{"compound": "SrKBr3", "space_group": "Cmcm", "method": "MS-B86bl", "remark": "doubtful: it includes the strain energy of another functional's geometry", "formation energy [eV/atom]": -2.04}
{"compound": "Rb2PoBr6 (1 1 1)", "space_group": "Fm-3m", "system": "18.7 Å film", "method": "HSE", "electron affinity [eV]": 3.56}
{"compound": "MnSrCs2Br6", "space_group": "P-3m1", "method": "SOGGA", "electron effective mass [m_e]": 2.48}
{"compound": "Ga4FeSr", "space_group": "Pmma", "system": "Ge_Ga defect (4-fold site), 1 in 16", "method": "GGA-PBEsol", "remark": "doubtful: a label or description may not fit the structure that was computed", "substitution energy [eV]": -0.09}
{"compound": "Ca3PCl3 perovskite", "observed": "a = 5.683 Å (diffraction)", "method": "HSE", "density [g/cm³]": 2.308, "mean distance to the nearest neighbour [Å]": 2.851, "lattice constant a [Å]": 5.701, "mean distance from Cl to its 4 nearest neighbours [Å]": 2.851}
{"compound": "rock-salt TiC", "method": "sX-LDA", "calculated band gap [eV]": 0.00}
{"compound": "Sr4MgZnSb2As2", "space_group": "Cm", "method": "HSE", "energy of mixing from Sr4MgZnSb4 and Sr4MgZnAs4 in the Cm structure [meV/atom]": 1.704}
{"compound": "Al5Pd4Co (1 0 1)", "space_group": "P4/mmm", "system": "5.8 Å film", "method": "PBEsol+DMFT", "largest lasting moment of a d shell in the paramagnet [μB]": 0.263, "largest instantaneous moment of a d shell [μB]": 1.359, "mass enhancement of the quasiparticles": 1.145}
{"compound": "Al2PBi", "space_group": "I-42d", "method": "B3PW91", "calculated band gap [eV]": 1.91}
{"compound": "Cr3C2", "space_group": "Cmcm", "method": "PBEsol+DMFT", "largest lasting moment of a d shell in the paramagnet [μB]": 0.225, "largest instantaneous moment of a d shell [μB]": 1.919, "mass enhancement of the quasiparticles": 1.258}
{"compound": "Sn2Ni3Sc2", "space_group": "R3m", "system": "V_Ni^0 defect (8-fold site), 28-atom cell", "method": "GGA-PBEsol", "density of states within about 0.4 eV of the Fermi level [states/eV per atom]": 0.684}
{"compound": "Ga2AuRh4Fe", "space_group": "P4/mmm", "system": "V_Ga^0 defect (next to 4 Au and 8 Rh), 32-atom cell", "method": "PBEsol+DMFT", "largest lasting moment of a d shell in the paramagnet [μB]": 2.865, "largest instantaneous moment of a d shell [μB]": 3.031}